First-principles data

Y4Sb2Te3 [P-43m]
functional: DFT-LDA
formation energy: -0.73 eV per atom

β-tridymite SiO2 [P63/mmc], +0.75% shear strain between [0001] and [1-100]
functional: HSE06@PBE
calculated band gap: 7.13 eV
observed: unstrained SiO2 (amorphous, fused silica): band gap 9.0 eV (298 K)

NbTa2TiN4 [P2/m], at p = 1.5 GPa
functional: GGA-PBE
density of states within about 0.2 eV of the Fermi level: 0.432 states/eV per atom

AlGa3Sb4 [Cm], (001) plane strained biaxially by +2.4%
functional: GGA-PBEsol
volume: 29.6 Å³ per atom

monoclinic indium digermanate
functional: PET-OMat-S (machine-learned potential)
remark: without LO-TO splitting
highest zone-center phonon frequency: 953 cm⁻¹

CaCrFeO4 [Pmmn]
functional: r²SCAN
largest spin moment on one atom: 4.070 μB

AlGaMgSe4 [I-4]
functional: SevenNet-0 (machine-learned potential)
remark: without LO-TO splitting
highest zone-center phonon frequency: 330 cm⁻¹

MoC (molybdenum monocarbide) [Fm-3m], keeping the VC lattice
functional: r²SCAN
density of states within about 0.2 eV of the Fermi level: 0.506 states/eV per atom

TaMoSe4 [P-6m2]
functional: rev-vdW-DF2
volume: 21.3 Å³ per atom

Ni2TiSb [P63/mmc]
functional: DFT-LDA
remark: doubtful: it includes the strain energy of another functional's geometry
formation energy: -0.49 eV per atom

Pb9Sn4Si3 [P3m1]
functional: DFT-LDA
remark: doubtful: it includes the strain energy of another functional's geometry
formation energy: 0.33 eV per atom

cubic caesium lead fluoride, (001) plane strained biaxially by +2%
functional: GGA-PBE
volume: 24.2 Å³ per atom
observed: unstrained CsPbF3 (Pm-3m): volume 22.12 Å³/atom (diffraction)

ZnMnSb2O7 [C2]
functional: GGA-PBE
formation energy: -1.31 eV per atom

Pt2Co3Fe3 [Pmmm], +1.5% axial strain in the [100] direction
functional: GGA-PBEsol
longest distance from Pt to its first shell of neighbours: 2.599 Å

TaTiSiGe [Pmmm]
functional: DFT-LDA
density of states within about 0.2 eV of the Fermi level: 0.479 states/eV per atom

Sn2AgNi2 [P3m1]
functional: GGA-PBEsol
density: 9.256 g/cm³
mean distance to the nearest neighbour: 2.574 Å
lattice constant a: 4.247 Å
lattice constant c: 5.312 Å
mean distance from the Ni site to its 11 nearest neighbours: 2.699 Å